Relaxed structures from a DFT study of rutile GeO2 (P42/mnm) with Mo on 6.25% of the Ge sites (2.2×10²¹ cm⁻³); periodic array of neutral dopants, at the undoped r2SCAN lattice

They can include metastable forms, forms that only their symmetry keeps from distorting, and reference structures, such as a clean host or a free molecule. Many lattices were held, and may come from another functional.

A doped cell (Ge15MoO32, net moment 2 μB), relaxed in r2SCAN on the undoped crystal's lattice:
{"group": "Fmmm", "cell": {"a": 11.48, "b": 12.478, "c": 12.478}, "sites": [["Ge", "4b", 0, 0, 0.5], ["Ge", "8c", 0, 0.25, 0.25], ["Ge", "8f", 0.25, 0.25, 0.25], ["Ge", "8g", 0.2469, 0, 0.5], ["Ge", "16n", 0.1259, 0, 0.2508], ["Ge", "16o", 0.1257, 0.2469, 0.5], ["Mo", "4a", 0, 0, 0], ["O", "8h", 0, 0.1507, 0.5], ["O", "8h", 0, 0.1578, 0], ["O", "16k", 0.25, 0.0981, 0.25], ["O", "16m", 0, 0.0968, 0.2482], ["O", "16n", 0.1236, 0, 0.4027], ["O", "16n", 0.134, 0, 0.1007], ["O", "16o", 0.2494, 0.153, 0], ["O", "32p", 0.1248, 0.2492, 0.3473]]}
